Computed values

At the HSE06 hybrid DFT level, BiIn₂PO₈ (space group Immm, No. 71) shows a direction-averaged hole mass mh (harmonic mean) of 1.683 m0.

According to r2SCAN meta-GGA, CdAu₅ (space group P-62m, No. 189) has a formation energy from the elements of -0.10 eV atom⁻¹.

According to rVV10, WO₂Cl₂ (tungsten dichloride dioxide) (space group Pmc2₁, No. 26) (under biaxial strain of -1% in the (100) plane) has a strain-induced change in total energy of 2.243 meV atom⁻¹ and an average in-plane stress (σxx + σyy)/2 (tensile > 0) of -1.569 GPa.

According to PBE0-1/3, CdYCsBr₆ (space group P312, No. 149) has a calculated minimum direct band gap of 5.986 eV, a shear modulus (VRH average) of 4.60 GPa, an E_VRH of 12.21 GPa, an elastic modulus C11 of 24.05 GPa, an elastic modulus C12 of 11.81 GPa and an elastic modulus C13 of 8.21 GPa.

At the MACE-MPA-0 (machine-learned potential) level, K₂SeSO₈ (space group P1, No. 1) shows a S-wave velocity of the polycrystalline material of 1.740 km s⁻¹ and a θD from elastic constants of 222.7 K.

At the r2SCAN+D4 level, Ga2SbBi (space group I-42d) (remark: doubtful: it includes the strain energy of another functional's geometry) shows a formation energy from the elements of -0.10 eV atom⁻¹.

According to r2SCAN meta-GGA, AgYSi (space group P-6m2, No. 187) has a V/N of 20.6 Å³ per atom.

According to PET-OMAD-S (machine-learned potential), B1 scandium nitride has a K0 of 194 GPa. In the lab, it shows a bulk modulus of 221 GPa (powder, synchrotron XRD in a diamond anvil cell to 53.9 GPa).

According to MACE-MPA-0+D3(BJ) (machine-learned potential), Sc2SiGeSe6 (space group R3) (-4.5% biaxial strain in the (0001) plane) (remark: without LO-TO splitting) has a maximum zone-center phonon frequency (no LO-TO splitting) of 443 cm^-1.

At the r2SCAN meta-GGA level, Al₄Au₃Pt₃Ca₂ (space group Cmmm, No. 65) (remark: doubtful) shows an electronic density of states near the Fermi level (within about 0.4 eV) of 0.421 states/eV per atom.

According to DFT (PBEsol), CdPbGeO4 (space group Pmc21) (+1.6% biaxial strain in the (100) plane, other dimensions held) has an electronic density of states near the Fermi level (within about 0.4 eV) of 0.137 states/eV per atom, a strain-induced change in total energy of 2.681 meV atom⁻¹ and an average in-plane stress (σxx + σyy)/2 (tensile > 0) of 1.894 GPa.

At the r2SCAN meta-GGA level, AgInTe2 (space group I-42d) (+1.5% uniaxial strain along [110]) shows a softest optical mode frequency at q = 0 (negative if unstable) of 29.01 cm^-1.

At the DFT (PBEsol) level, full-Heusler SnPd₂Y shows a V/N of 18.7 Å³ per atom. In the lab, SnPd2Y (Fm-3m) shows a volume of 18.96 Å³/atom (diffraction).

According to GFN1-xTB (tight binding), 2H-WSe2 (space group P63/mmc) (-3% uniaxial strain along [11-20]) has a calculated minimum direct band gap of 2.068 eV. Experimentally, unstrained WSe2 (P63/mmc) has a smallest direct gap of 1.62 eV (300 K, piezoreflectance).

At the HSEsol level, InScY₂N₄ (space group P4/mmm, No. 123) (+3% biaxial (001) strain at constant perpendicular cell length) shows a calculated minimum direct band gap of 0.318 eV.

At the DFT-LDA level, Cd4Zn3S6Se (space group R3m) (at 4 GPa) shows a V/N of 21.1 Å³ per atom.

At the DFT (PBEsol) level, Ti₂ZrGeO₈ (space group Pmmm, No. 47) (remark: doubtful) shows an average high-frequency dielectric constant of 6.372 and a n∞ (orientational average) of 2.524.

According to r2SCAN meta-GGA, InMgCl₃ (space group Pm-3m, No. 221) has a calculated bandgap of 3.83 eV.

According to HSE12, Mg2Al3In3 (space group C222) has a calculated bandgap of 0.00 eV.

According to r2SCAN meta-GGA, CsLiMgO2 (space group C2/m) has a formation energy from the elements of -2.08 eV atom⁻¹.

According to DFT-LDA, Ti2TaZrN4 (space group I4/mmm) has a calculated bandgap of 0.00 eV.

According to DFT (PBEsol), Pb₂SnZn₃Co₆ (space group Immm, No. 71) has a K0 of 161 GPa.

According to HSE06 hybrid DFT, Ni₂RbCs₃O₄ (space group Amm2, No. 38) has a max. Γ phonon freq. (computed cell) of 843.8 cm^-1, a max. atomic spin moment ms of 1.461 μB and a mixing energy relative to Cs₂NiO₂ and Rb₂NiO₂ in the I4/mmm structure of 6.097 meV atom⁻¹.

According to r2SCAN meta-GGA, GaZnZr₄ (space group I422, No. 97) has a V/N of 20.1 Å³ per atom.

According to MACE-MPA-0 (machine-learned potential), Mg6HgSe3Te4 (space group R3m) has a softest optical mode frequency at q = 0 (negative if unstable) of 17.23 cm^-1.

At the AK13 level, AlGa₄As₃N₂ (space group C2, No. 5) (remark: doubtful) shows an average high-frequency dielectric constant of 8.838 and a n∞ (orientational average) of 2.973.

At the DFT-LDA level, Sr2STe (space group R-3m) shows a calculated minimum direct band gap of 2.194 eV.

According to PET-OMat-S (machine-learned potential), Sn₂CaSrS₄ (space group P2/m, No. 10) has a V/N of 25.7 Å³ per atom.

At the DFT (PBEsol) level, Au₂RbKCs₂P₂ (space group Pm, No. 6) shows a V/N of 31.3 Å³ per atom.

At the AM05 level, VBi₂O₅ (space group Cmc2₁, No. 36) shows an electronic density of states near the Fermi level (within about 0.4 eV) of 0.289 states/eV per atom, a spin polarisation near the Fermi level of 50.87 % and a max. atomic spin moment ms of 0.820 μB.

According to r2SCAN meta-GGA, Cr2Fe3CoGa2C2 (space group Fmmm) has a magnetization M of 1.13 μB per atom.

At the HSE06 hybrid DFT level, Mg₃N₂ (magnesium nitride) (space group P6₃/mmc, No. 194) shows a calculated bandgap of 2.53 eV. Measurements on Mg3N2 (Ia-3) find a band gap of 2.8 eV.